Computed values

Si2H8N2 (P21/c), pressure: 2 GPa | DD-r2SCANH | theoretical band gap: 5.45 eV
LiAgGa2Se4 (I-4) | TASK | theoretical band gap: 2.54 eV [experimental value: Li0.5Ag0.5GaSe2 (alloy, I-42d): band gap = 2.2 eV]
rhombohedral perovskite KNbO3, (10-10)-plane biaxial strain: -2% | B3PW91 | theoretical band gap: 3.27 eV
Li10SiP2Se12 (P42mc), -0.5% strain applied along the [100] axis | HSE | theoretical band gap: 2.45 eV
Al3B5N5P3 (P3m1) | r²SCAN | theoretical band gap: 0.00 eV
ordered Mg0.25Cd0.75S0.5Te0.25Se0.25 (Pm) | SCAN+rVV10 | theoretical band gap: 0.99 eV
W2Nb3Ni (Pmmm) | optB88-vdW | theoretical band gap: 0.00 eV
Mo2CoPtAl8 (R3), under biaxial strain of -4.5% in the (10-10) plane, other dimensions fixed | GGA-PBEsol | theoretical band gap: 0.00 eV
ordered Sc3Sn0.5Ge0.5S2 (C2/m), -2% strain applied along the [010] axis | HSE | theoretical band gap: 0.00 eV
CePt4In (F-43m), (001)-plane biaxial strain: -1% | OFR2 | theoretical band gap: 0.00 eV [experimental value: unstrained CePt4In (cubic, F-43m): band gap = 0 eV (a metal, no gap)]
Au2I4BrCl (Pm) | DSH | theoretical band gap: 1.89 eV
Cr (Im-3m), applied [001]–[110] shear of +6.75% | BLYP | theoretical band gap: 0.00 eV [experimental value: unstrained Cr (bcc, Im-3m): band gap = 0 eV (a metal, no gap)]
Mg2TiS4 (P-3m1) | HSE | theoretical band gap: 2.47 eV
Mg2ZnHgSe4 (Cm), +2% uniaxial strain along [100] | DD-PBE0 | theoretical band gap: 1.86 eV
Hf4Ni4BiSb3 (P21/m) | HSE06+D3(BJ) | theoretical band gap: 0.00 eV
La3ScPt4 (P4/mmm), keeping the Ca3ScPt4 lattice | HSE03 | theoretical band gap: 0.00 eV
Ni5AuIn9 (P31m) | BEEF-vdW | theoretical band gap: 0.00 eV
YSc2As3 (I4/mmm), keeping the YSc2Sb3 lattice | vdW-DF-cx | theoretical band gap: 0.00 eV
CsBaP (F-43m) | HSE | theoretical band gap: 1.52 eV
ordered In0.5Sc0.5N (P-6m2) | r²SCAN | theoretical band gap: 0.63 eV
ordered Cu2SnTe2.5S0.5 (Cm) | r²SCAN | theoretical band gap: 0.00 eV
AuAsS (Pca21), -1.5% biaxial strain in the (001) plane | rev-vdW-DF2 (remark: doubtful: the gap is so narrow that the bands may be crossed or inverted) | theoretical band gap: 0.10 eV
Nb2C (P-3m1), (11-20)-plane biaxial strain: -1% | vdW-DF2 | theoretical band gap: 0.00 eV [experimental value: unstrained NbC0.5 (alloy, orthorhombic): band gap = 0 eV (a metal, no gap)]
HgAlInS2Te2 (C2) | LDA | theoretical band gap: 0.67 eV
PdTe5 (C2/m) | GGA-PBEsol | theoretical band gap: 0.00 eV
VPt (P4/nmm) | LDA | theoretical band gap: 0.00 eV
CuZnS2O8 (C2/m), (001)-plane biaxial strain: +1.5% | r²SCAN | theoretical band gap: 0.65 eV
K2InScI6 (R3) | revM06 | theoretical band gap: 4.45 eV
ordered KGaS1.5Se0.5 (R3m), keeping the Tl2Ga2S3Se lattice | rev-vdW-DF2 | theoretical band gap: 0.00 eV
CuAl5 (P-3m1) | HSE | theoretical band gap: 0.00 eV
Ca2Hf2ZrO8 (C2/m) | TASK | theoretical band gap: 5.31 eV
Li2AgTaSeS3 (Cm), Cm ordered phase, 50% dissimilar pairs | PBE0 | theoretical band gap: 1.93 eV